Calculated properties

| Formula | Space group | measured | Functional | Volume [Å³ per atom] |
|---|---|---|---|---|
| LiCaMgAlS4 | Pc | - | GGA-PBEsol | 19.1 |
| HfZr2TiPt4 | Pm | - | r²SCAN | 18.3 |
| ordered Mg0.75Hg0.25S | #215 | - | HSE | 23.4 |
| V2B2C | #166 | - | r²SCAN | 8.3 |
| SrC2O2N2 | #161 | volume = 12.28 Å³/atom (diffraction) | r2SCANh | 12.2 |
| 2H-TaSe2 | #194 | volume = 21.58 Å³/atom (diffraction) | optB86b-vdW | 22.2 |
| MgZr2Te3 | #160 | - | r²SCAN | 24.9 |
| rutile HfO2 | P42/mnm | HfO2 (P21/c): volume = 11.53 Å³/atom (diffraction) | HSEsol | 12.3 |
| TlTe | #225 | TlTe (I4/mcm): volume = 32.37 Å³/atom (diffraction) | r2SCAN+rVV10 | 31.7 |
| Sc3BiSb2 | Cmcm | - | r²SCAN | 26.5 |
| ZrI2 | #194 | ZrI2 (P21/m): volume = 31.61 Å³/atom (diffraction) | r2SCAN+D4 | 31.5 |
| Pd3S4 | #227 | - | r²SCAN | 18.1 |
| ScTi4Ni4CuGe5 | #82 | - | HSE | 15.2 |
| Ba7Zn6Hf4O21 | #216 | - | r²SCAN | 15.0 |
| KN3H | #1 | - | HSE | 17.5 |
| 3R-MoSeS | - | - | vdW-DF-cx | 18.6 |
| α-PbO2-type MgF2 | - | MgF2 (P42/mnm): volume = 10.87 Å³/atom (diffraction) | HSE | 10.8 |
| RhTl3 | #136 | - | r²SCAN | 24.6 |
| ordered Er5BiPtSn3.5Ge1.5O21 | #12 | - | r²SCAN | 12.2 |
| HgGeO3 | #148 | - | HSE06+D3 | 11.6 |
| CsHgAlSe3 | #15 | - | r²SCAN | 33.5 |
| NaAuGa2Te4 | I-4 | - | r2SCAN+rVV10 | 31.4 |
| monoclinic ZnAs2 | - | volume = 23.29 Å³/atom (diffraction) | r²SCAN | 23.3 |
| SnSb2Te4 | R3m | SnSb2Te4 (R-3m): volume = 31.94 Å³/atom (diffraction) | r2SCAN+rVV10 | 32.7 |
| La2AlI2 | P-3m1 | - | r²SCAN | 39.1 |
| Ti3MoN4 | P63/mmc | - | r²SCAN | 9.6 |
| Ni4SiO7 | #173 | - | r2SCAN+U | 9.9 |
| TaNb5InSb | P4mm | - | r²SCAN | 18.9 |
| Mo4BS8Br3 | #174 | - | r2SCAN+rVV10 | 21.7 |
| ordered SrMg2In0.75Ga0.75Al0.5N4 | #6 | - | r²SCAN | 13.4 |
| TiNbMoSb2Te5 | #8 | - | r2SCAN+rVV10 | 23.3 |
| Bi2Ti2O7 | #9 | - | r2SCANh | 12.9 |